Calculated properties

| Compound | Symmetry | Case | measured | Functional | Volume [Å³/atom] |
|---|---|---|---|---|---|
| Mg2SiAl2 | P2/m | - | - | MS0 | 18.0 |
| RuBC | P21/m | 2 + 2 superlattice | - | r²SCAN | 8.9 |
| Zn6CuGaTi4 | P2/c | (2,2) superlattice | - | PBEsol | 14.3 |
| Ni2SrGe | R-3m | - | - | r²SCAN | 19.0 |
| Nb2CaSrO6 | P4/mmm | (1,1) superlattice | - | MACE-MPA-0 (machine-learned potential) | 13.4 |
| Nb2HfN | P4/nmm | - | - | r²SCAN | 15.1 |
| CrC | P63/mmc | - | - | PET-OMat-S (machine-learned potential) | 8.4 |
| NiAu4 | I4/mmm | - | - | PBEsol | 15.6 |
| AlY3Mg2 | P-3m1 | - | - | r²SCAN | 26.0 |
| Cd2Hg2S2TeSe | R3m | (1,1) superlattice | - | Stillinger-Weber (force field) | 27.7 |
| VNiSi | P63/mmc | - | - | PET-OMat-S (machine-learned potential) | 12.0 |
| PbSnO2 | Pma2 | (1,1) superlattice | - | rev-vdW-DF2 | 18.8 |
| MoBO4 | I-4 | - | - | PBEsol | 14.4 |
| Ga4P2AsSb | I-4 | - | - | r²SCAN | 22.8 |
| Re2VNbB4 | Amm2 | - | - | PET-OMAD-S (machine-learned potential) | 9.9 |
| ScTiAu2 | Pmm2 | 1 + 1 superlattice | - | AM05 | 17.5 |
| IrHfSi | Pnma | - | - | PBEsol | 15.5 |
| Ga2CoMgBa | P4/mmm | - | - | PBEsol | 21.1 |
| WPt2Pd2 | C2/m | - | - | PBEsol | 14.7 |
| BiIn | P21/m | (4,4) superlattice | BiIn (P4/nmm): volume 29.88 Å³/atom (diffraction) | PBEsol | 28.8 |
| RhIrMoTa | Pmmm | - | - | PET-OMat-S (machine-learned potential) | 15.4 |
| SnGaCr2V2C2 | P3m1 | (1,1) superlattice | - | PET-OMat-S (machine-learned potential) | 12.5 |
| SmCoGe | P4/nmm | - | - | MACE-MPA-0 (machine-learned potential) | 19.4 |
| InGa3N2As2 | P-4m2 | - | - | r²SCAN | 17.4 |